Calculated properties

Zr-Cr-Rh compound Zr2CrRh [Cmmm, No. 65] by r2SCAN → formation energy from the elements -0.34 eV per atom
lithium thallium gallium selenide Li2TlGaSe4 [I-42m, No. 121], shear strain of +3% between the [001] and [110] directions by PBEsol → directionally averaged hole effective mass (harmonic mean) 0.318 m0, strain energy 1.048 meV atom⁻¹, shearing stress 0.450 GPa
C18H16N2S4 [P-1, No. 2] by r2SCAN+D3(BJ) → volume 11.1 Å^3/atom
beta-MgMoO4 [C2/m], +4.5% uniaxial strain along [100], other dimensions held by HSE06+BSE → exciton binding energy (lowest direct state) 2.404 eV, optical gap (lowest bright exciton) 4.232 eV, 589 nm refractive index with excitonic contributions included 1.907; vs experimental value: unstrained MgMoO4 (C2/m): refractive index = 1.83 (powder, at 589 nm, middle principal value, grain immersion in white light)
Ba2SiO4 [P21/m, No. 11], (100)-plane biaxial strain: -1.2% by PBEsol+D3(BJ) (remark: doubtful) → directionally averaged hole effective mass (harmonic mean) 4.934 m0
lithium iron iodide LiFeI4 [P2/m, No. 10], spin-polarized, FM by HSE06 → largest local magnetic moment (spin contribution) 3.902 μB
BeHg3S4 [P-43m], +1.2% biaxial strain in the (001) plane by M06-SX → computed bandgap 1.50 eV
C2H12F6N2Si [C2/c], at 3 GPa by rVV10 → computed bandgap 6.82 eV
Cu-In-Bi compound Cu3In2Bi [Amm2, No. 38] by r2SCAN → formation energy from the elements 0.17 eV per atom
CaTiH6 [R-3] by PBEsol → D_calc 1.927 g/cm3, mean nearest-neighbour distance 1.854 Å, a-axis lattice constant 4.224 Å, cell parameter along the c axis 15.72 Å, avg. 1NN shell distance (H site) 1.808 Å
Hf-Rh-In compound Hf6RhIn2 [P-62m, No. 189] by r2SCAN → formation energy from the elements -0.37 eV per atom
N [P-1], at 1 GPa by HSE06+D3(BJ) → effective mass of electrons 1.04 m0
strontium tin silicide Sr4Sn3Si [Pmm2, No. 25] by optPBE-vdW → density of states within about 0.2 eV of the Fermi energy 0.423 states/eV per atom
SiGe [I-4m2] by PBEsol → volume 16.7 Å^3/atom
wurtzite AlP [P63mc], -2.25% biaxial strain in the (0001) plane by LDA → lowest ω_opt(Γ) (< 0 if imaginary) 95.52 cm⁻¹, mean electronic dielectric constant ε∞ 8.447, long-wavelength refractive index n∞ averaged over polarisation directions 2.906, ne − no 0.092; vs experimental value: unstrained AlP (F-43m): electronic permittivity = 7.54; unstrained AlP (zincblende, F-43m): refractive index = 3 (300 K)
Cs2PbF2I4 [I4/mmm, No. 139] by LDA → effective mass of electrons 0.45 m0
Sc-Zr-Ag-Al compound ScZr2Ag3Al3 [Amm2, No. 38] by PET-MAD-S 1.6 (machine-learned potential) → formation energy from the elements -0.32 eV per atom
gallium bismuth oxide GaBiO4 [Cmmm, No. 65] by HSE06 (remark: doubtful: it includes the strain energy of another functional's geometry) → formation energy from the elements -1.21 eV per atom
Ti-Nb-Ag-Cu compound Ti2Nb2AgCu5 [P4mm, No. 99] by PBEsol → formation energy from the elements 0.03 eV per atom
HfZr3S3Se5 [Cm], at 4 GPa by r2SCAN+D3(BJ) → maximum distance from Zr to its first-shell neighbors 2.669 Å, volume change -8.747 %
Ti-Ru-Fe compound Ti5RuFe4 [P4/mmm, No. 123] by LDA → density of states within about 0.2 eV of the Fermi energy 0.354 states/eV per atom
Hf2PtSe3Te3 [Cm, No. 8], ε = +1.6% along [100], all other strain components zero by rev-vdW-DF2 → strain energy 0.661 meV atom⁻¹, uniaxial stress (tension positive) 0.537 GPa
C14H26NiO6 [P-1, No. 2] by vdW-DF2 → magnetic moment 0.04 Bohr magnetons per atom
tin manganese telluride Sn2MnTe4 [C2/m, No. 12], ferromagnetic alignment by N12-SX → magnetic moment 0.50 Bohr magnetons per atom
L12 Fe3Ge, (001)-plane biaxial strain: +1% by r2SCAN → computed bandgap 0.00 eV
V-Pd-Ag-Au compound V4Pd4AgAu3 [C2, No. 5], (001)-plane biaxial strain: -1% by r2SCAN → magnetic moment 0.54 Bohr magnetons per atom
gadolinium manganese oxide Gd2Mn2O7 [C2/m, No. 12], -2.4% [100] uniaxial strain by r2SCAN → magnetic moment 1.82 Bohr magnetons per atom
Hf4Zr4Mo3WIr4 [P-43m, No. 215], +3% biaxial (001) strain at constant perpendicular cell length by HSE06 → density of states within about 0.4 eV of the Fermi energy 0.723 states/eV per atom, strain energy 44.74 meV atom⁻¹, mean biaxial stress (tension positive) 12.74 GPa
Sc-Zr-Cu-Al compound ScZr2Cu3Al3 [Amm2, No. 38] by r2SCAN → a-axis lattice constant 3.957 Å, cell parameter along the b axis 11.34 Å, cell parameter along the c axis 6.622 Å, D_calc 5.578 g/cm3, mean nearest-neighbour distance 2.599 Å
Ti3MoCo2Si2Ge [Amm2, No. 38] by r2SCAN → volume 13.8 Å^3/atom
Mn3Pt [Pm-3m] by PBEsol+DMFT (remark: not the ground state) → computed bandgap 0.00 eV; vs experimental value: Mn3Pt (cubic L1_2, Pm-3m): band gap = 0 eV (metallic, no gap)
Y3Se2S2 [C2/m, No. 12] by MACE-MPA-0 (machine-learned potential) (remark: without LO-TO splitting) → highest-frequency Γ mode without LO–TO splitting 269 cm⁻¹